Computed values

1. rhombohedral BiAlO3 (space group R3c): PBE atomic volume 11 Å³/atom
2. sodium bismuth fluoride (space group R-3m): SevenNet-0 (machine-learned potential) atomic volume 16 Å³/atom
3. BiSbSeTe2 (space group P2/m): PET-OMAD-S+D3(BJ) (machine-learned potential) atomic volume 29 Å³/atom
4. ordered Mg0.75Cd0.25F2 (space group P2/m): SevenNet-l3i5 (machine-learned potential) atomic volume 12 Å³/atom
5. BaSrNF (space group R3m): PBE atomic volume 22 Å³/atom
6. w-aluminum nitride: PET-OMAD-S (machine-learned potential) atomic volume 10 Å³/atom; vs experiment: volume = 10.43 Å³/atom (diffraction)
7. tetragonal LaOBiS2: MACE-MPA-0+D3(BJ) (machine-learned potential) atomic volume 22 Å³/atom
8. BiSbAs2O8 (space group Pm): LDA atomic volume 14 Å³/atom
9. Hf8C5 (hafnium carbide) (space group R-3m): r2SCAN atomic volume 15 Å³/atom
10. AgCl (space group F-43m): revPBE atomic volume 29 Å³/atom; vs experiment: AgCl (Fm-3m): volume = 21.33 Å³/atom (diffraction)
11. CuTiGe (copper titanium germanide) (space group Cmcm): PBE atomic volume 15 Å³/atom
12. Co2HfSi2 (space group I4/mmm): PBEsol atomic volume 13 Å³/atom
13. GaAl4Sb5 (space group R3m): PBEsol atomic volume 29 Å³/atom
14. ordered Sn0.5Ge0.5Se (space group Pmc2_1): rev-vdW-DF2 atomic volume 25 Å³/atom
15. Fe3Ge (iron germanide) (space group Pm-3m): PBE atomic volume 12 Å³/atom; vs experiment: Fe3Ge (P63/mmc): volume = 12.21 Å³/atom (diffraction)
16. wurtzite indium nitride (space group P6_3mc): PBE atomic volume 16 Å³/atom; vs experiment: volume = 15.39 Å³/atom (diffraction)
17. ordered Ga0.2Al0.4In0.4Sb (space group Cm): r2SCAN atomic volume 32 Å³/atom
18. Sc4AlInN6 (space group Cmmm): r2SCAN atomic volume 11 Å³/atom
19. Ca2TiGeN4 (space group I-4): PBEsol atomic volume 14 Å³/atom
20. WC-type niobium nitride: PBE atomic volume 11 Å³/atom; vs experiment: volume = 10.44 Å³/atom (diffraction)
21. HfTa2Si6 (hafnium tantalum silicide) (space group C222): PBEsol atomic volume 15 Å³/atom
22. Sb7AsS12 (space group Pm): PBE+D3(BJ) atomic volume 23 Å³/atom
23. anti-CdI2-type tantalum hemicarbide: r2SCAN atomic volume 14 Å³/atom; vs experiment: volume = 13.77 Å³/atom (293 K, diffraction)
24. Mg5CdTe5Se (space group P31m): PET-OMat-S (machine-learned potential) atomic volume 34 Å³/atom